Simulation summary

ZrRu2Si2 (I4/mmm), on the lattice of ZrNi2Si2 by LAK -> near-Fermi-level density of states (DOS, window half-width ≈ 0.2 eV) 0.596 states/eV per atom
IrTi<sub>5</sub> (P4/mmm, #123) by PBEsol -> electron-phonon resistivity at 300 K 67.4 uOhm cm
Ga<sub>2</sub>Ir<sub>2</sub>Gd (I4/mmm, #139), +2% uniaxial strain along [001], other dimensions held by PBEsol -> ⟨d<sub>NN</sub>⟩ 2.614 Å, distance from iridium to the closest atom in its first coordination shell 2.462 Å, maximum distance from Ir to its first-shell neighbors 2.462 Å
CB4Cl6O (R3m), at 1.5 GPa by r2SCAN+D3(BJ) -> lattice parameter along the a axis 10.52 Å, lattice parameter c 7.207 Å, crystallographic density D<sub>x</sub> 2.049 g cm⁻³, ⟨d<sub>NN</sub>⟩ 1.610 Å, distance from carbon to the closest atom in its first coordination shell 1.127 Å, maximum distance from C to its first-shell neighbors 1.127 Å; vs experimental value: CB4Cl6O (R3m) at ambient pressure: a = 11.15, c = 7.586 Å (292 K, diffraction)